Computed values

* alpha-copper gallium oxide, shear strain of +1.12% between the [1-100] and [0001] directions: evGW0@PBEsol calculated band gap 2.32 eV; vs experiment: unstrained CuGaO2 (R-3m): band gap 2.55 eV (powder, optical absorption)